DFT results

compound & space group & system & functional & volume [Å³ per atom] & observed \\
\hline
CaB2GeO6 & R-3 & - & r²SCAN & 10.1 & - \\
A15 AuZr3 & Pm-3n & (110) biaxial strain, ε = -3% & EAM (force field) & 22.7 & unstrained AuZr3 (Pm-3n): volume = 20.64 Å³/atom (diffraction) \\
PbCs2F2I4 & I4/mmm & - & PBEsol & 39.6 & - \\
Al3Au3Zr2Sc & Amm2 & (001) biaxial strain, ε = -1% & r²SCAN & 18.3 & - \\
Hg9BeMg2S6Te6 & Cm & - & PET-OMAD-S (machine-learned potential) & 28.3 & - \\
Cu4RbCsCl4I2 & Pm & - & PET-MAD-S 1.6 (machine-learned potential) & 28.1 & - \\
scheelite-type samarium arsenate & - & - & r2SCANh & 12.3 & - \\
Ga2Gd & P6/mmm & +3% [1-100] uniaxial strain & r²SCAN & 21.6 & unstrained Ga2Gd (P6/mmm): volume = 21.30 Å³/atom (diffraction) \\